CoSc2 in I4/mcm / DFT-r2SCAN / ΔH_f -0.1 eV per atom; vs measured: formation enthalpy = -80.2 kJ/mol (give or take 0.02, by direct synthesis calorimetry)
3R-CuLaO2 / optB86b-vdW / ΔH_f -2.4 eV per atom
AlTa2C MAX phase / DFT-r2SCAN / mean atomic volume 14 Å3/atom
triclinic WCuO4 in P-1, on the r2SCAN structure / LC-ωPBE / calculated E_g 8.6 eV; vs measured: band gap = 2.3 eV